DFT results

| Compound | Symmetry | System | Functional | Result | measured |
|---|---|---|---|---|---|
| ScGaO | P2/c, no. 13 | no spin | r2SCAN | density 5.10 g/cm³; cohesive energy 5.52 eV/atom; states at Fermi level 0.143 per eV per atom | - |
| BeMn3O4 | P-43m, no. 215 | - | r2SCAN+U | density 4.40 g/cm³ | - |
| Hf2Mo2N | R-3m | - | r2SCAN | volume 16 Å³/atom | - |
| LiAlSnSe4 | I-4, no. 82 | - | HSEsol | computed band gap 2.6 eV | - |
| AuSn5Ge | Cm, no. 8 | - | r2SCAN | energy of formation 0.1 eV/atom | - |
| VWSi2 | Pm, no. 6 | - | PBEsol | density 8.95 g/cm³; states at Fermi level 0.62 per eV per atom | - |
| Zn2CrO4 | Fd-3m | - | r2SCAN+U | computed band gap 1.5 eV | - |
| CoPd5Ge2Si | Amm2, no. 38 | (1 3 1) face | r2SCAN | surface energy 1.3 J/m2 | - |
| scheelite-type HfGeO4 | - | - | r2SCAN | volume 10 Å³/atom | volume 10.34 Å³/atom (diffraction) |
| Ni2WO4(O2) | Pc | - | r2SCAN+U | largest atomic moment 1.71 μB; magnetisation 0.00 T; lead of parallel spins over the best other order -10.9 meV per magnetic atom | - |
| NbCo2CdP3 | Pm, no. 6 | - | r2SCAN+rVV10 | energy of formation -0.6 eV/atom | - |
| YScTe3 | P2/c, no. 13 | - | r2SCAN+rVV10 | energy of formation -1.6 eV/atom | - |
| Ni15S32 | R-3, no. 148 | - | r2SCAN | largest atomic moment 1.26 μB; magnetisation 0.03 T; size of the spin polarisation at Fermi level 14 %; lead of parallel spins over the best other order -71 meV per magnetic atom | - |
| Cu2RhTiO6 | Pnn2 | - | r2SCAN | computed least direct gap 0.09 eV | - |
| CaYAlO4 | I4mm, no. 107 | - | r2SCAN | density 4.67 g/cm³; energy above competing phases 16 meV/atom; cohesive energy 6.52 eV/atom | - |
| C14 ZrAl2 | - | - | PBEsol | volume 17 Å³/atom | - |
| BaLaMnF7 | P-1 | - | r2SCAN+U | energy of formation -3.9 eV/atom | - |
| BiMg3O5 | Pnnm | - | r2SCAN+rVV10 | net moment 0.0 μB/atom | - |
| BiCrO3 | R3c, no. 161 | - | r2SCAN+rVV10 | energy of formation -1.9 eV/atom | - |
| BiOS | Cmce, no. 64 | - | r2SCAN+rVV10 | density 7.71 g/cm³; energy above competing phases 76 meV/atom; cohesive energy 3.75 eV/atom | - |
| CuSn3As5 | Cm, no. 8 | - | r2SCAN+rVV10 | density 5.90 g/cm³; energy above competing phases 29 meV/atom; cohesive energy 3.37 eV/atom; states at Fermi level 0.15 per eV per atom | - |
| Cu2SiO4 | I-42m, no. 121 | - | r2SCAN | density 4.56 g/cm³; energy above competing phases 118 meV/atom; cohesive energy 5.02 eV/atom | - |
| Mn2FeNiB4 | Pmma, no. 51 | double counting: fixed, bands: r2scan, kelvin: 600 | r2SCAN+DMFT at 600 K with a fixed double counting, paramagnetic | paramagnet's gap by DMFT 0.0 eV; paramagnet's largest lasting local moment along one axis by DMFT 1.15 μB; largest instantaneous local moment along one axis by DMFT 2.19 μB | - |
| ScIrS3 | P2/c, no. 13 | - | r2SCAN+rVV10 | volume 18 Å³/atom | - |